Calculated properties

At the SevenNet-l3i5 (machine-learned potential) level, Pb₂BiTaO₆ [No. 225] shows a mean atomic volume of 15.9 Å³/atom.

At the r2SCAN+D3(BJ) level, BiNbTe₄ [No. 11] (under 1 GPa pressure) shows a mean atomic volume of 29.2 Å³/atom.

At the MACE-MPA-0 (machine-learned potential) level, GeC₅Si₂ [No. 8] ([100] axis strained uniaxially by +2%) shows a mean atomic volume of 9.8 Å³/atom.

Experimentally, FeAsS (P21/c) has a volume of 14.62 Å³/atom (diffraction). According to PET-MAD-S 1.6 (machine-learned potential), arsenopyrite (iron sulfarsenide) has a mean atomic volume of 14.2 Å³/atom.

At the DFT-PBEsol level, Sr₂CaFeO₄ [No. 47] shows a mean atomic volume of 14.8 Å³/atom.

At the DFT (LDA) level, Ta₂NbN₃ [No. 155] shows a mean atomic volume of 10.4 Å³/atom.

According to PET-MAD-S 1.6 (machine-learned potential), TaNbO5 [Pm] (-2% biaxial strain in the (001) plane) has a mean atomic volume of 13.4 Å³/atom.

According to PET-MAD-S 1.6 (machine-learned potential), HfWO₄ [No. 7] ((010) in-plane biaxial strain of -0.8%) has a mean atomic volume of 10.9 Å³/atom.